Computed values

When TiV6Mo5 (space group Cmmm) is calculated with r²SCAN, the volume is 14 A^3/atom.
We ran MACE-MPA-0 (machine-learned potential) on Ag9Cu (space group P4/mmm) and found that its volume is 17 A^3/atom.
We ran r²SCAN on TaNbAsP (space group Cm) and found that its volume is 17 A^3/atom.
When SrVSbO6 (space group Cm) is calculated with vdW-DF2, the volume is 15 A^3/atom.
We ran rev-vdW-DF2 on Sn8Te5S3 (space group Cm) and found that its volume is 30 A^3/atom.
When Ag2Zn3Ga2 (space group C2/m) is calculated with r²SCAN, the volume is 16 A^3/atom.
We ran r²SCAN on Ba2Mn2AlIn5 (space group I4/mmm) (remark: not the ground state) and found that its volume is 27 A^3/atom.
We ran r²SCAN on Au4Ag4GaSn (space group C2) and found that its volume is 18 A^3/atom.
When ZrO2 (space group C2/m) is calculated with rigid-ion Morse (force field), the volume is 15 A^3/atom. Measurements on ZrO2 (P21/c) find a volume of 11.74 Å³/atom (diffraction).
We ran r²SCAN on Y8FeGa2 (space group C2/m) and found that its volume is 26 A^3/atom.
When Cs2SnBr2I2 (space group I4/mmm) is calculated with GGA-PBEsol, the volume is 45 A^3/atom.
We ran GGA-PBEsol on MoTlO4 (space group Cmmm) and found that its volume is 13 A^3/atom.
When MgCdTeSe (space group Cc) is calculated with HSE, the volume is 31 A^3/atom.
When Y4SnSbS2 (space group P2/m) is calculated with GGA-PBEsol, the volume is 24 A^3/atom.
We ran GGA-PBEsol on LaAu2ZnGa2 (space group P-3m1) and found that its volume is 19 A^3/atom.
We ran PET-OMAD-S (machine-learned potential) on Cu12Al3Ge (space group Im-3m) and found that its volume is 12 A^3/atom.
We ran MACE-MPA-0 (machine-learned potential) on Cu5PdIn2SnSb (space group Pm) and found that its volume is 18 A^3/atom.
We ran MACE-MPA-0 (machine-learned potential) on Zr3Fe (space group Cmcm) and found that its volume is 20 A^3/atom. In the lab, it shows a volume of 20.09 Å³/atom (diffraction).
We ran r2SCAN+D3(BJ) on NbVO5 (space group P21/m) and found that its volume is 13 A^3/atom.
We ran GGA-PBEsol on Co2Cu3AgAl4 (space group Amm2) and found that its volume is 13 A^3/atom.
When PdNi3B2 (space group Fmm2) is calculated with GGA-PBEsol, the volume is 9 A^3/atom.
We ran r2SCAN+D3(BJ)-ATM+SOC on FrNa2Bi (space group Pmmn) and found that its volume is 41 A^3/atom.
We ran MACE-MPA-0 (machine-learned potential) on Cs2K3NaI6 (space group Cm) and found that its volume is 48 A^3/atom.
We ran r²SCAN on LaPbO2Cl (space group P21/m) and found that its volume is 23 A^3/atom.